Computed values

Al2Hf5N3 (R-3m) by r²SCAN, from the optical spectrum → Drude plasma energy ħω_p 3.33 eV
InCdMgLi (I4̄m2) by r²SCAN, from the optical spectrum → Drude plasma energy ħω_p 7.34 eV
Bi₃Na₂K (Pmmm) by r²SCAN+rVV10, from the optical spectrum → Drude plasma energy ħω_p 5.93 eV
Li4MgGa (P6/mmm) by r²SCAN, from the optical spectrum → Drude plasma energy ħω_p 5.39 eV
Bi₄ThTe (P4/nmm) by r²SCAN, from the optical spectrum → Drude plasma energy ħω_p 6.40 eV
Ni₂PaBaP₂ (P3̄m1), wavelength: 633, thickness: 10 by r²SCAN, from the optical spectrum → Drude plasma energy ħω_p 1.87 eV
KIn2S3 (P-3m1) by r²SCAN+rVV10, from the optical spectrum → Drude plasma energy ħω_p 3.43 eV
In₂Cd₂Ba (I4/mmm) by r²SCAN, from the optical spectrum → Drude plasma energy ħω_p 5.48 eV
Pt₄RhRu₂H (I4/mmm) by r²SCAN, from the optical spectrum → Drude plasma energy ħω_p 6.35 eV
3R-tantalum disulfide (R3m) by r²SCAN, from the optical spectrum → Drude plasma energy ħω_p 3.00 eV; vs expt.: TaS2 (P63/mmc): plasma energy = 2.98 eV (single crystal, in the basal plane, in-plane reflectivity)
InSr (Pm3̄m) by r²SCAN, from the optical spectrum → Drude plasma energy ħω_p 5.68 eV
Ni₂BaSb₂ (I4/mmm) by r²SCAN, from the optical spectrum → Drude plasma energy ħω_p 4.07 eV